Calculated properties

a SnGe2N4(010) slab [P21/m] (6.4 Å thick layer) was studied in PBE+D3, where its theoretical smallest direct gap equals 0.555 eV.
Sn3S2Se4 [Cm] was studied in HSE06@PBE, where its theoretical smallest direct gap equals 1.299 eV.
Within GLLB-SC, Ba2Si [Fm-3m] is found to have a theoretical smallest direct gap of 0.607 eV.
a SiGe(0001) slab [P63/mmc] (hydrogen-terminated film, 19.3 Å thick) was studied in PBEsol, where its theoretical smallest direct gap equals 0.750 eV.
an anatase HfO2(110) slab (5.6 Å thick layer) was studied in HSE06@PBE, where its theoretical smallest direct gap equals 5.514 eV. As measured, bulk HfO2 (phase not stated) has a smallest direct gap of 5.9 eV.
wurtzite GaN [P63mc] was studied in HSE06@PBE, where its theoretical smallest direct gap equals 2.903 eV. Experiment gives it a band gap of 3.39 eV (300 K).
Within PBE0@PBE, a sheet of NbS2Cl2 [C2/m] (1 layer) is found to have a theoretical smallest direct gap of 3.279 eV.
a hexagonal GaP(11-20) slab (3.8 Å thick layer) was studied in PBEsol, where its theoretical smallest direct gap equals 1.952 eV. When GaP (P63mc) is measured, the band gap is 2.19 eV (nanostructure, film, 10 K, photoluminescence excitation).
The (001) surface of monoclinic GaAlO3 [C2/m] (5.5 Å film) was studied in HSE06@PBE, where its theoretical smallest direct gap equals 4.114 eV. In experiments on GaAlO3 (alloy, R-3c), the band gap is 6.45 eV (film, XPS energy-loss onset).
A (100)-oriented surface of TiO2(B) [C2/m] (11.6 Å thick layer) was studied in HSE06 (remark: doubtful: the cell's symmetry or starting geometry may have kept it from a lower structure), where its theoretical smallest direct gap equals 3.479 eV. Experimentally, bulk TiO2 (anatase, I41/amd) has a smallest direct gap of 3.5 eV.
Within HSE06, a GeSi3(11-20) slab [R3m] (hydrogen-terminated film, 7.8 Å thick) is found to have a theoretical smallest direct gap of 1.866 eV.
In2AlP2As [P3m1] was studied in LDA, where its theoretical smallest direct gap equals 0.247 eV.
Within HSE06@PBE, a Na3HF2(100) slab [C2/m] (10.0 Å thick layer) is found to have a theoretical smallest direct gap of 4.550 eV.
A (110)-oriented surface of strontiofluorite (SrF2) (10.2 Å thick layer) was studied in PBE0@PBE, where its theoretical smallest direct gap equals 8.157 eV.
α-quartz SiO2 was studied in r2SCAN, where its theoretical smallest direct gap equals 6.512 eV. Measurements on SiO2 (P42/mnm) find an optical gap of 8.75 eV (single crystal, 290 K, optical absorption threshold).
Within PBE+D3(BJ), a 2D form of SrPbBr2I2 [C2/m] (thickness 1 layer) is found to have a theoretical smallest direct gap of 3.154 eV.
a Pb2SSe(11-20) slab [R-3m] (8.5 Å thick layer) was studied in HSE06@PBE, where its theoretical smallest direct gap equals 1.760 eV. Experimentally, bulk PbS0.5Se0.5 (alloy, Fm-3m) has a band gap of 0.33 eV (300 K).
an Al3PAs2(11-20) slab [P3m1] (6.0 Å thick layer) was studied in PBE, where its theoretical smallest direct gap equals 0.455 eV.
t-BaSnF4 was studied in optB86b-vdW, where its theoretical smallest direct gap equals 3.605 eV.
Within HSE06@PBE, the zirconium oxide ZrO2 [P42/nmc] is found to have a theoretical smallest direct gap of 6.191 eV. In experiments on ZrO2 (tetragonal, P42/nmc), the smallest direct gap is 5.87 eV (film, nanostructure, 5 nm layers in Al2O3 nanolaminate, Al2O3 absorption subtracted, optical transmission and reflection).
Within HSE06@PBE, a sheet of 4H-SnS2 [P63mc] (1 layer) is found to have a theoretical smallest direct gap of 2.648 eV. In the lab, bulk SnS2 (CdI2 type, P-3m1) shows a smallest direct gap of 2.88 eV (single crystal, forbidden direct transitions, optical absorption).
a SnSi2Ge3(11-20) slab [P3m1] (hydrogen-terminated film, 8.2 Å thick) was studied in LDA, where its theoretical smallest direct gap equals 1.171 eV.
CsTlClI [P4mm] was studied in PBEsol, where its theoretical smallest direct gap equals 2.459 eV.
Within RPBE, a (110)-oriented surface of calcium zinc oxide Ca4ZnO5 [I4/m] (15.9 Å thick layer) (remark: doubtful) is found to have a theoretical smallest direct gap of 2.837 eV.
Within PBEsol, YIn2N3 [Immm] is found to have a theoretical smallest direct gap of 0.468 eV.
Zr2Pt2GeSi [R3m] was studied in PBE, where its theoretical smallest direct gap equals 1.591 eV.
A (110)-oriented surface of yttrium scandium indium nitride Y2ScInN4 [P4mm] (4.7 Å thick layer) was studied in PBEsol, where its theoretical smallest direct gap equals 0.873 eV.
Within LDA, gamma-GaSe is found to have a theoretical smallest direct gap of 0.808 eV. When it is measured, the band gap is 2.1 eV (Photoluminescence).
monoclinic KO3Cl was studied in PBE0@PBE, where its theoretical smallest direct gap equals 8.026 eV. As measured, it has a band gap of 8.0 eV (reflection and photoemission yield spectra).
a LaSiGeTaO8(100) slab [I-4m2] (3.5 Å thick layer) was studied in HSE06@PBE, where its theoretical smallest direct gap equals 3.957 eV.
a Cd4S3Se(010) slab [Cm] (6.4 Å thick layer) was studied in PBE, where its theoretical smallest direct gap equals 1.906 eV.
Within r2SCAN, Ti2Pt2GeSi [R3m] is found to have a theoretical smallest direct gap of 1.439 eV.